We ran Stillinger-Weber (force field) on Cd1 S2 Zn1 in R3m ([0001]–[11-20] shear strain: +1.5%) and found that its strain-induced change in total energy is 0.487 meV atom⁻¹ and its τ_shear is 0.459 GPa.
We ran r2SCAN+D3(BJ) on BiSbSSe2 in P3m1 and found that its mean atomic volume is 27.5 Å³/atom.
When Ge1 O5 Sr3 in P-43m (at 15 GPa) is calculated with DFT (LDA), the mean atomic volume is 14.1 Å³/atom.
When Ge2 Si1 Sn2 in R3m (at 2 GPa) is calculated with PET-OMat-S (machine-learned potential), the mean atomic volume is 26.9 Å³/atom.
We ran DFT-PBEsol on Al1 Ga1 Mg1 S2 Se1 Te1 in P1 ((001) biaxial strain, ε = +0.8%) and found that its εs is 9.4.
When Al1 Cu1 Ni2 in Fm-3m is calculated with DFT (LDA) (remark: doubtful: it includes the strain energy of another functional's geometry), the ΔEf is -0.40 eV/atom. When Al1 Cu1 Ni2 (alloy, Pm-3m) is measured, the formation enthalpy is -155.6 kJ/mol (high-temperature direct reaction calorimetry).
When Ta3Sn in Pm-3n (-3.6% biaxial strain in the (001) plane) is calculated with DFT (LDA), the DOS within ~0.2 eV of EF is 0.961 states/eV per atom, the strain-induced change in total energy is 55.00 meV atom⁻¹ and the mean in-plane stress (negative in compression) is -15.66 GPa.
We ran DFT-r2SCAN on Au2 Sb1 Sc1 in I4/mmm and found that its phonon-limited basal-plane resistivity at 300 K is 36.53 uOhm cm, its phonon-limited resistivity along the c axis at 300 K is 20.77 uOhm cm, its electron-phonon mass enhancement parameter λ is 0.803 and its electron mean free path at 300 K is 4.681 nm.
We ran SCAN0 on Ba1 La1 O6 Ru1 Sr1 in R3 (+3% axial strain along [11-20] at fixed cross-section) (remark: not the ground state) and found that its calculated band-gap energy is 3.60 eV.
We ran DFT-r2SCAN on B1 Ga4 In1 P6 in P3m1 (remark: without LO-TO splitting) and found that its highest-frequency Γ mode without LO–TO splitting is 724 cm^-1.
When Br5 Cs1 Mg1 Rb2 in Immm ((100) biaxial strain, ε = -0.75%) is calculated with mBEEF, the mean atomic volume is 37.8 Å³/atom.
When Co2 Fe1 Pd1 in P4mm is calculated with EAM (force field), the softest optical mode frequency at q = 0 (negative if unstable) is 122.4 cm^-1.
When AgInTe2 in I-42d (+2.25% uniaxial strain along [110], other dimensions held) is calculated with r2SCAN+rVV10, the strain-induced change in total energy is 3.428 meV atom⁻¹ and the σ (uniaxial, tension positive) is 1.439 GPa.
We ran DFT-r2SCAN on H4 K4 S1 Se2 Te1 in Cm and found that its mean first-shell distance at the K site is 3.368 angstrom.
We ran DFT-HSE06 on Na2 Sb1 Se4 Tl1 in I-42m (at the lattice parameters of Na2TlPSe4) and found that its calculated minimum vertical band gap is 2.505 eV.
We ran HISS on S1 Sc4 in R-3m and found that its softest optical mode frequency at q = 0 (negative if unstable) is 81.41 cm^-1.
When Ni1 Pd5 Ta4 in Cmmm is calculated with DFT-PBEsol, the mean atomic volume is 15.2 Å³/atom.
When RhCoP in P4/nmm is calculated with DFT-r2SCAN, the unit-cell parameter a is 3.514 angstrom, the lattice parameter c is 5.709 angstrom, the crystal density is 9.083 g cm⁻³ and the average nearest-neighbor distance is 2.221 angstrom.
We ran DFT-r2SCAN on Al1 Ga1 O6 Si2 in P31m and found that its ΔEf is -2.64 eV/atom.
When Ga1 O4 V1 in I-4 is calculated with DFT-r2SCAN (remark: without LO-TO splitting), the highest-frequency Γ mode without LO–TO splitting is 988 cm^-1.
We ran DFT-r2SCAN on LaTi2AlC in P4/mmm and found that its mean atomic volume is 19.0 Å³/atom.
We ran DFT-PBEsol on F6 Ge1 Mg1 in Fm-3m and found that its εs is 4.8.
We ran DFT-r2SCAN on CuPt-ordered In2AsSb and found that its crystal density is 5.560 g cm⁻³, its average nearest-neighbor distance is 2.697 angstrom, its unit-cell parameter a is 4.480 angstrom, its lattice parameter c is 21.97 angstrom and its mean distance between the indium site and the 4 closest atoms is 2.746 angstrom.
We ran OFR2 on MnAg2 in P4/nmm (remark: not the ground state; doubtful) and found that its spin polarization near EF is -8.73 %.
We ran DFT-PBEsol on Au1 Cu1 Si2 Y1 in I-4m2 (remark: without LO-TO splitting) and found that its highest-frequency Γ mode without LO–TO splitting is 478 cm^-1.
When Cd1 In2 S4 in I4/m is calculated with BLYP, the ΔEf is -0.59 eV/atom.
We ran DFT-r2SCAN on WTiSi in Pmmn and found that its ΔEf is -0.48 eV/atom.
When Pb4Se3Te in C2/m is calculated with r2SCAN+rVV10+SOC, the mean atomic volume is 30.0 Å³/atom.
When B1 Mg3 N3 in P4/mmm is calculated with HISS, the calculated band-gap energy is 2.06 eV.
We ran PET-MAD-S 1.6 (machine-learned potential) on Cd2HfO4 in C2/m (+2.25% biaxial strain in the (001) plane) and found that its mean atomic volume is 13.8 Å³/atom.
We ran DFT (LDA) on Al3 Ru1 Ta2 in R-3m (at the lattice parameters of Hf2RuAl3) and found that its DOS within ~0.2 eV of EF is 0.761 states/eV per atom.
We ran DFT-PBEsol on O6 Pb1 Sr1 Te1 in P312 and found that its conduction-band effective mass is 0.41 m_0.